Calculated properties

Formula; Space group; Case; Method; Remark; Calculated band gap [eV]; experimental value
B1 YN; -; -; HSE06; -; 1.08; band gap = 1.5 eV
Au5Al2; #139; at 2.5 GPa; MN12-L; -; 0.00; Au5Al2 (orthorhombic) at ambient pressure: band gap = 0 eV (metallic, no gap)
LaYH2I4; #12; -; HSE03; -; 3.41; -
SnGeSeTe; #160; +2% biaxial strain in the (10-10) plane; Hartree-Fock; -; 4.19; -
BaCuF6; #166; -; PBEsol; -; 0.00; -
LaNi2C4; I41/amd; -; PBEsol; -; 0.00; -
C40H60N2O6; #2; -; rVV10; -; 1.23; C40H60N2O6 (P-1): optical gap = 1.91 eV (film, optical absorption)
NbFe2Al; #123; -; HSE06; -; 0.00; -
CdMg3O4; #166; -; M06-SX; -; 4.30; -
Sr4Zn3Ga; #25; -; HSE06; -; 0.00; -
NpAlGa; #156; -; HSE06; -; 0.00; -
Ag3LaGa2O6; C2/m; -; PBEsol; -; 1.05; -
MgCu2ZnO4; #25; -; HSE06; doubtful; 0.79; -
Cu2ZnSnS4; I-4; +0.8% biaxial strain in the (110) plane; PBEsol; doubtful: the gap is so narrow that the bands may be crossed or inverted; 0.13; -
Ni2Cu7; #162; -; HSE06; -; 0.00; -
W2TiSe6; #187; -; GFN1-xTB (tight binding); doubtful: it relaxed to a cell whose proportions differ from the given one's by over 8%; 0.00; -
Gd2B3C2; #65; +1.5% uniaxial strain along [001]; HSEsol; -; 0.00; -
CuAgBiF8; #8; -0.75% uniaxial strain along [100]; HSE06; -; 1.50; -
YInCl6; #15; -; v2-sregTM; -; 3.94; -
TiIr; P4/mmm; -; HSE06; -; 0.00; TiIr (phase not stated): band gap = 0 eV (a metal, no gap)
BeCdZnSe3; #44; -3.6% uniaxial strain along [010], other dimensions held; HSE06; -; 2.37; -
C16H48Ge4Tl2P2; #2; -; evGW0@r2SCAN; -; 5.54; -
Pb3Zn4Se7; #8; -; PBEsol; -; 0.84; -
wurtzite BP; #186; -; HSE06; -; 1.67; BP (F-43m): band gap = 2.0 eV (298 K)
ScCr2AlO6; #146; -0.8% uniaxial strain along [0001]; HSE06; -; 4.47; -
SnGe4Se5; #71; -2% uniaxial strain along [001]; HSE06; -; 0.00; -
ZrNi3Ge2Si2; Pm; +1.8% shear strain between [010] and [100]; HSE06; -; 0.00; -
BaSrGe4; #10; -; PBEsol; -; 0.00; -
CrFe4Ni3; #5; -; r2SCAN; doubtful; 0.00; -
LaAuS2; #58; -; HSE06; -; 2.44; -
Mg2HgSSe2; Cmc21; on the lattice of Cd2HgSSe2; SCAN0; -; 3.14; -
2H delafossite CuGaO2; -; -; PBEsol+D3(BJ); -; 0.94; CuGaO2 (phase not stated): optical gap = 3.6 eV (direct absorption edge, at F and L points)